At the GGA-PBEsol level, anatase (titania) (remark: without LO-TO splitting) shows a highest-frequency Γ mode without LO–TO splitting of 622 1/cm. Experiment gives it a highest zone-centre phonon of 639 cm⁻¹ (anatase, powder, Raman).

At the PW91 level, Au2AlSn in P-6m2 (-1.5% uniaxial strain along [0001]) shows a cell volume per atom of 21.2 Å³/atom.

According to rVV10, WAg in Cmmm has a near-Fermi-level density of states (DOS, window half-width ≈ 0.2 eV) of 0.706 states/eV per atom and a Fermi velocity averaged over the Fermi surface of 5.643 10⁵ m/s.

At the GGA-PBE level, orthorhombic TaNbP₂ in Imm2 ((001) biaxial strain, ε = +1.6%) shows an a of 3.385 Å, a cell parameter along the b axis of 3.400 Å, a c lattice constant of 11.26 Å, a density ρ of 8.606 g cm⁻³, a mean nearest-neighbour distance of 2.544 Å and a minimum distance from P to its nearest neighbors of 2.544 Å.

According to GGA-PBE, tetragonal BaSrOSe in P4/mmm (cell parameters taken from BaSrOS) (remark: doubtful) has an orientationally averaged effective hole mass (harmonic average) of 1.126 m_e.

At the PBE+D3(BJ) level, trigonal Ga₃PAs₂ in P3m1 shows an incompressibility of 75 GPa.

At the GGA-PBEsol level, hexagonal YPt₅ in P6/mmm shows a near-Fermi-level density of states (DOS, window half-width ≈ 0.2 eV) of 0.720 states/eV per atom.

At the GGA-PBEsol level, TiGeC2 in P3m1 shows a cell volume per atom of 12.5 Å³/atom.

At the r²SCAN level, orthorhombic Ga₃P₂As in Imm2 shows a density ρ of 4.556 g cm⁻³, a mean nearest-neighbour distance of 2.372 Å, an a of 3.903 Å, a cell parameter along the b axis of 11.71 Å, a c lattice constant of 5.519 Å and an average distance from the Ga site to its 4 nearest neighbors of 2.391 Å.

At the LDA level, tetragonal Ta₂MnFe in P4/mmm (remark: doubtful) shows a Fermi velocity averaged over the Fermi surface of 3.285 10⁵ m/s.

At the PET-OMat-S (machine-learned potential) level, orthorhombic W₂TiVO₈ in Immm ((001) biaxial strain, ε = +1.2%) (remark: not the ground state; doubtful: it relaxed to a cell whose proportions differ from the given one's by over 8%) shows an E_strain of 5.107 meV/atom and an average in-plane normal stress (+ tensile, − compressive) of 5.761 GPa.

At the GGA-PBEsol level, tetragonal BST 50/50 in P4/mmm ((100) biaxial strain, ε = +1.2%) (remark: without LO-TO splitting) shows a highest-frequency Γ mode without LO–TO splitting of 680 1/cm.

According to GGA-PBE, Na5LiS6 in Amm2 (-2.25% biaxial strain in the (001) plane, other dimensions held) has an average electron effective mass of 0.34 m_e.

At the PET-OMat-S (machine-learned potential) level, rhombohedral PbZnS₂ in R3m (remark: without LO-TO splitting) shows a highest-frequency Γ mode without LO–TO splitting of 292 1/cm.

At the SevenNet-0+D3(BJ) (machine-learned potential) level, monoclinic antimony(III) sulfide in C2/m shows a cell volume per atom of 23.1 Å³/atom. When Sb2S3 (Pnma) is measured, the volume is 24.37 Å³/atom (diffraction).

At the r²SCAN level, SnGe3 in P3m1 (+1% biaxial strain in the (11-20) plane) shows a cell volume per atom of 26.2 Å³/atom.